1. Sb4Se3Te3, sheet, +0.75% uniaxial strain along a shortest lattice vector: LAK CBM depth below vacuum 4.4 eV
2. CdZnSe2 [P3m1, trigonal], fixed CdZnS2 cell: HSE06@PBE computed direct band gap 1.910 eV; vs experiment: unstrained CdZnSe2 (alloy, F-43m): band gap 2.1 eV (experimental value quoted from Adachi's 2009 compilation)
3. C40 tantalum disilicide [P6422, hexagonal], -0.75% (11-20) biaxial strain: MACE-MPA-0 (machine-learned potential) strain-induced change in total energy 3.039 meV per atom, average of the two in-plane principal stresses (tension taken as positive) -4.571 GPa
4. ZrS2 (zirconium disulphide), atomically thin sheet, uniaxial strain of -1.5% parallel to the shortest primitive vector: GGA-PBE CBM depth below vacuum 5.3 eV
5. InGaAl8As10 [Cm]: PBE+D3(BJ) harmonic mean of the directional hole effective masses 0.396 m₀
6. CdHf5 [P-62m, hexagonal]: LDA (VWN) density of states within about 0.2 eV of the Fermi energy 0.804 states/eV per atom
7. Er4CoAs [P4/mcc, tetragonal]: GGA-PBE unit-cell parameter a 6.853 Å, c lattice constant 6.085 Å
8. antiperovskite Ti3InC: GGA-PBEsol mean atomic volume 15 Å^3/atom
9. In2GaAlSbAs3 [Cm, monoclinic], uniaxial [100] strain of -3%: PET-OMat-S (machine-learned potential) mean atomic volume 28 Å^3/atom
10. InAlO3 [Pm-3m, cubic]: optB86b-vdW mean atomic volume 10 Å^3/atom
11. Pb3GeSn2 [P3m1], at 6 GPa: GGA-PBE mean atomic volume 33 Å^3/atom
12. CsCl-type YRh: r²SCAN mean atomic volume 20 Å^3/atom; vs experiment: volume 19.77 Å³/atom (diffraction)
13. LuGaSn [Imma], at 1.5 GPa: GGA-PBE distance from Sn to its farthest first-shell neighbor 3.495 Å, ΔV/V0 -2.554 %
14. ScAsO4 (scandium orthoarsenate) [I-4, tetragonal], fixed ScPO4 cell: r²SCAN electron band mass 0.82 m₀
15. cubic perovskite barium metatitanate, fixed PbTiO3 cell: HSE computed energy gap 3.2 eV; vs experiment: unstrained BaTiO3 (Pm-3m): band gap 3.41 eV (thermal gap from high-temperature equilibrium conductivity (above 600 C), conductivity minimum vs PO2)
16. NaLiBa2As2 [P-62m, hexagonal]: GGA-PBE computed direct band gap 0.685 eV